r²SCAN+D3(BJ)-ATM predicts that orthorhombic Lu<sub>3</sub>NbO<sub>7</sub> (space group Pnma, orthorhombic) has a cell volume per atom of 12.6 Å³ per atom.
r2SCAN meta-GGA predicts that MgBi2O6 (space group P42/mnm) (+1% biaxial strain in the (001) plane) has a cell volume per atom of 12.9 Å³ per atom.
MACE-MPA-0 (machine-learned potential) gives orthorhombic Ru<sub>3</sub>Rh (space group Pmm2, orthorhombic) a cell volume per atom of 13.9 Å³ per atom.
DFT (PBEsol) gives CoNiSi4 (space group Pmmn) (-3% biaxial strain in the (100) plane) a cell volume per atom of 12.2 Å³ per atom.
PET-OMat-S (machine-learned potential) gives tetragonal Ir<sub>5</sub>CoAl<sub>4</sub> (space group P4/mmm, tetragonal) (at p = 20 GPa) a cell volume per atom of 12.6 Å³ per atom.
PET-OMat-S (machine-learned potential) predicts that Cu5Al6 (space group Immm) has a cell volume per atom of 14.0 Å³ per atom.
AM05 gives BaSrAgBi (space group F-43m) (-2% biaxial strain in the (111) plane) a cell volume per atom of 33.3 Å³ per atom.
rVV10 predicts that CFN (space group Pmmn) (remark: doubtful) has a cell volume per atom of 16.9 Å³ per atom.
PET-OMAD-S (machine-learned potential) predicts that Na2PtC6N6 (space group P-31m) (+1% biaxial strain in the (0001) plane) has a cell volume per atom of 17.5 Å³ per atom.
BEEF-vdW predicts that CdZn5 (space group P-62m) has a cell volume per atom of 17.2 Å³ per atom.
r2SCAN meta-GGA predicts that orthorhombic Al<sub>6</sub>PSb<sub>5</sub> (space group Pmmm, orthorhombic) (at p = 6 GPa) has a cell volume per atom of 19.3 Å³ per atom.
DFT (PBEsol) predicts that rhombohedral Ca<sub>3</sub>Ni<sub>2</sub>O<sub>6</sub> (space group R-3c, rhombohedral) has a cell volume per atom of 11.0 Å³ per atom.
When SnO (P4/nmm) is measured, the volume is 17.48 Å³/atom (diffraction). rev-vdW-DF2 predicts that tetragonal SnO (space group I4/m, tetragonal) has a cell volume per atom of 21.8 Å³ per atom.
r2SCAN meta-GGA gives cubic CoAuAgIn (space group F-43m, cubic) (remark: not the ground state) a cell volume per atom of 17.0 Å³ per atom.
HSE06+D3(BJ) gives monoclinic C<sub>2</sub>H<sub>4</sub>N<sub>2</sub>S<sub>2</sub> (space group P2<sub>1</sub>/c, monoclinic) (at p = 1 GPa) a cell volume per atom of 11.3 Å³ per atom.
DFT-LDA gives B2 PdAl a cell volume per atom of 13.8 Å³ per atom.